{"compound": "In₆P₅Sb", "space_group": "P3m1", "method": "r2SCAN meta-GGA", "remark": "without LO-TO splitting", "highest-frequency Γ mode without LO–TO splitting [cm-1]": 329}
{"compound": "TaMo₄ intermetallic", "space_group": "I4/m", "system": "(001) in-plane biaxial strain of +2.4%", "method": "r2SCAN meta-GGA", "remark": "without LO-TO splitting", "highest-frequency Γ mode without LO–TO splitting [cm-1]": 244}
{"compound": "Ba₃SSe₂", "space_group": "Immm", "method": "DFT (PBEsol)", "remark": "without LO-TO splitting", "highest-frequency Γ mode without LO–TO splitting [cm-1]": 178}
{"compound": "In₃Ga₂As₄Sb", "space_group": "R3m", "system": "at a pressure of 1.5 GPa", "method": "PET-OMAD-S (machine-learned potential)", "remark": "without LO-TO splitting", "highest-frequency Γ mode without LO–TO splitting [cm-1]": 257}
{"compound": "gamma-GaSe", "space_group": "R3m", "system": "-1% strain applied along the [1-100] axis", "experiment": "unstrained GaSe (γ, R3m): highest zone-centre phonon = 307.4 cm⁻¹ (single crystal, 298 K, A1 mode, Raman scattering)", "method": "DFT-LDA", "remark": "without LO-TO splitting", "highest-frequency Γ mode without LO–TO splitting [cm-1]": 314}
{"compound": "InGa₂BP₄", "space_group": "Pm", "system": "using the InGa₂BAs₄ cell parameters", "method": "DFT (PBEsol)", "remark": "without LO-TO splitting", "highest-frequency Γ mode without LO–TO splitting [cm-1]": 545}
{"compound": "TaPd4", "space_group": "I4/m", "method": "HSE06 hybrid DFT", "remark": "without LO-TO splitting", "highest-frequency Γ mode without LO–TO splitting [cm-1]": 205}
{"compound": "In₃Al₅P₆Bi₂", "space_group": "R3m", "method": "DFT (PBEsol)", "remark": "without LO-TO splitting", "highest-frequency Γ mode without LO–TO splitting [cm-1]": 429}
{"compound": "GdOF", "space_group": "R-3m", "method": "DFT (PBEsol)", "remark": "without LO-TO splitting", "highest-frequency Γ mode without LO–TO splitting [cm-1]": 473}
{"compound": "alpha-PtO₂", "space_group": "P6₃mc", "system": "(0001) in-plane biaxial strain of +2%", "experiment": "unstrained PtO2 (α, P-3m1): highest zone-centre phonon = 560 cm⁻¹ (Eg, highest of Raman-active modes only, Raman scattering)", "method": "rev-vdW-DF2", "remark": "without LO-TO splitting", "highest-frequency Γ mode without LO–TO splitting [cm-1]": 554}
{"compound": "Nb₂In intermetallic", "space_group": "I4/mmm", "method": "SevenNet-0 (machine-learned potential)", "remark": "without LO-TO splitting", "highest-frequency Γ mode without LO–TO splitting [cm-1]": 178}
{"compound": "MgYZn₂Ga intermetallic", "space_group": "I-4m2", "method": "PET-OMat-S (machine-learned potential)", "remark": "without LO-TO splitting", "highest-frequency Γ mode without LO–TO splitting [cm-1]": 265}
{"compound": "Hg2Zn3S3Te2", "space_group": "R3m", "method": "r2SCAN meta-GGA", "remark": "without LO-TO splitting", "highest-frequency Γ mode without LO–TO splitting [cm-1]": 322}
{"compound": "ZnGePAs", "space_group": "R3m", "system": "at a pressure of 1 GPa", "method": "r2SCAN meta-GGA", "remark": "without LO-TO splitting", "highest-frequency Γ mode without LO–TO splitting [cm-1]": 385}
{"compound": "NaSc₂BiO₆ (sodium scandium bismuth oxide)", "space_group": "R3", "system": "at a pressure of 4 GPa", "method": "r2SCAN meta-GGA", "remark": "without LO-TO splitting", "highest-frequency Γ mode without LO–TO splitting [cm-1]": 675}
{"compound": "CaRhNiGa₂ intermetallic", "space_group": "I-4m2", "method": "SevenNet-l3i5 (machine-learned potential)", "remark": "without LO-TO splitting", "highest-frequency Γ mode without LO–TO splitting [cm-1]": 257}
{"compound": "PbSnSSe", "space_group": "R3m", "system": "-0.8% strain applied along the [1-100] axis", "method": "r2SCAN meta-GGA", "remark": "doubtful: the cells may differ in a second way, such as a distortion that only some of them made, so their differences needn't come from the stated change; without LO-TO splitting", "highest-frequency Γ mode without LO–TO splitting [cm-1]": 231}
{"compound": "In₃AlBi₄ intermetallic", "space_group": "Pm", "method": "MACE-MPA-0 (machine-learned potential)", "remark": "without LO-TO splitting", "highest-frequency Γ mode without LO–TO splitting [cm-1]": 239}
{"compound": "PtZn₂ intermetallic", "space_group": "P-3m1", "method": "DFT (PBEsol)", "remark": "without LO-TO splitting", "highest-frequency Γ mode without LO–TO splitting [cm-1]": 207}
{"compound": "KC₂N₂Br", "space_group": "C2/m", "method": "PET-MAD-S 1.6 (machine-learned potential)", "remark": "without LO-TO splitting", "highest-frequency Γ mode without LO–TO splitting [cm-1]": 2179}
{"compound": "Pt2Au3", "space_group": "R-3m", "system": "-1% biaxial strain in the (0001) plane", "method": "DFT (PBEsol)", "remark": "without LO-TO splitting", "highest-frequency Γ mode without LO–TO splitting [cm-1]": 165}
{"compound": "LaRh₂Zn₃ intermetallic", "space_group": "P6/mmm", "method": "r2SCAN meta-GGA", "remark": "without LO-TO splitting", "highest-frequency Γ mode without LO–TO splitting [cm-1]": 240}
{"compound": "Mg2ZnO3", "space_group": "Cc", "system": "+1.2% biaxial strain in the (001) plane", "method": "r2SCAN meta-GGA", "remark": "without LO-TO splitting", "highest-frequency Γ mode without LO–TO splitting [cm-1]": 546}
{"compound": "In₂HfBr₂I₄", "space_group": "C2/m", "method": "DFT (PBEsol)", "remark": "without LO-TO splitting", "highest-frequency Γ mode without LO–TO splitting [cm-1]": 200}
{"compound": "GeSbTe₃", "space_group": "R3m", "system": "-2.4% strain applied along the [1-100] axis", "method": "rVV10", "remark": "without LO-TO splitting", "highest-frequency Γ mode without LO–TO splitting [cm-1]": 171}
{"compound": "Mg₄SnSe₂Te₃", "space_group": "R3m", "system": "(0001) in-plane biaxial strain of +2%", "method": "PET-OMat-S (machine-learned potential)", "remark": "without LO-TO splitting", "highest-frequency Γ mode without LO–TO splitting [cm-1]": 267}
{"compound": "Al₄PAs₃", "space_group": "P-4m2", "method": "PET-MAD-S 1.6+D3(BJ) (machine-learned potential)", "remark": "without LO-TO splitting", "highest-frequency Γ mode without LO–TO splitting [cm-1]": 443}
{"compound": "LaYO₃ (lanthanum yttrium oxide)", "space_group": "P-3m1", "system": "-1% strain applied along the [0001] axis", "method": "r2SCAN meta-GGA", "remark": "without LO-TO splitting", "highest-frequency Γ mode without LO–TO splitting [cm-1]": 555}
{"compound": "TaW2Mo2", "space_group": "I4/mmm", "method": "EAM (force field)", "remark": "without LO-TO splitting", "highest-frequency Γ mode without LO–TO splitting [cm-1]": 216}
{"compound": "MoSnO₄ (molybdenum tin oxide)", "space_group": "P2₁3", "experiment": "MoSnO4 (P213): highest zone-centre phonon = 911 cm⁻¹ (nanostructure, Raman)", "method": "DFT (PBEsol)", "remark": "without LO-TO splitting", "highest-frequency Γ mode without LO–TO splitting [cm-1]": 915}
{"compound": "K₃GeSe₃", "space_group": "C2/m", "system": "(010) in-plane biaxial strain of -1.2%", "method": "DFT (PBEsol)", "remark": "without LO-TO splitting", "highest-frequency Γ mode without LO–TO splitting [cm-1]": 294}
{"compound": "eta-AuSn₄", "space_group": "Ccce", "method": "r2SCAN meta-GGA", "remark": "without LO-TO splitting", "highest-frequency Γ mode without LO–TO splitting [cm-1]": 136}